Within DFT (r2SCAN), the Ir2InGa(110) surface in P4/mmm (8.4 Å film) is found to have a computed VBM–CBM gap of 0.00 eV. the Ti6WIr5(010) surface in Cmmm (12.9 Å film) was studied in DFT (r2SCAN), where its computed VBM–CBM gap equals 0.00 eV. A two-dimensional (2D) nanosheet of Si2Se in Cmcm (3 layers) was studied in HSEsol, where its computed VBM–CBM gap equals 0.49 eV. Within LAK, Y2VIr2Rh in C2/m is found to have a computed VBM–CBM gap of 0.00 eV. Within GW (G0W0 from r2SCAN), In2Al2PSb2As in Cmm2 is found to have a computed VBM–CBM gap of 1.00 eV. the CuTiGe(010) surface in Pnma (7.6 Å film) was studied in DFT-PBEsol, where its computed VBM–CBM gap equals 0.00 eV. HfPd8Al2 in Immm was studied in HISS, where its computed VBM–CBM gap equals 0.00 eV. Within hybrid DFT (HSE06), CaCO3 in P-1 is found to have a computed VBM–CBM gap of 6.88 eV. Within mBEEF, the BaMgPdAl(11-20) surface in R3m (4.5 Å film) is found to have a computed VBM–CBM gap of 0.00 eV. BaGa2Ge2 in Cmcm was studied in HSEsol, where its computed VBM–CBM gap equals 0.00 eV. AlSb in P42/mnm was studied in DFT (r2SCAN), where its computed VBM–CBM gap equals 1.10 eV. In the lab, AlSb (F-43m) shows a band gap of 1.6 eV. Within DFT (r2SCAN), Cs2WOBr5 in I4mm is found to have a computed VBM–CBM gap of 0.00 eV. the YPt3As(100) surface in I4mm (8.0 Å film) was studied in DFT (LDA), where its computed VBM–CBM gap equals 0.00 eV. MgCdZn2S4 in Cm was studied in hybrid DFT (HSE06), where its computed VBM–CBM gap equals 2.85 eV. Sr3ReO6 in I4/m was studied in DFT (r2SCAN), where its computed VBM–CBM gap equals 0.00 eV. The (100) surface of MgZn2Se3 in I-4m2 (8.1 Å film) was studied in r2SCAN+D3(BJ), where its computed VBM–CBM gap equals 2.69 eV. Within r2SCAN+D3(BJ), the CuInS2(010) surface in Pna21 (15.5 Å film) is found to have a computed VBM–CBM gap of 0.78 eV. In experiments on bulk CuInS2 (chalcopyrite, I-42d), the band gap is 1.5 eV (298 K). BaAgAl2 in C2/m was studied in r2SCAN+SOC, where its computed VBM–CBM gap equals 0.00 eV. the Pt4Pd5Zn4(110) surface in I4/m (6.8 Å film) was studied in DFT-PBEsol, where its computed VBM–CBM gap equals 0.00 eV. the LiRaFeF6(11-20) surface in P312 (10.6 Å film) was studied in HISS, where its computed VBM–CBM gap equals 6.10 eV. the HgZn2S2Se(11-20) surface in R3m (3.9 Å film) was studied in HISS, where its computed VBM–CBM gap equals 3.64 eV. Within DFT (r2SCAN), Ba5AuAg4 in P4/mmm is found to have a computed VBM–CBM gap of 0.00 eV. A two-dimensional (2D) nanosheet of WSnS4 in C2/m (4 layers) was studied in rev-vdW-DF2, where its computed VBM–CBM gap equals 0.00 eV. Within DFT-PBEsol, the VSnS4(110) surface in Imma (4.9 Å film) is found to have a computed VBM–CBM gap of 0.00 eV.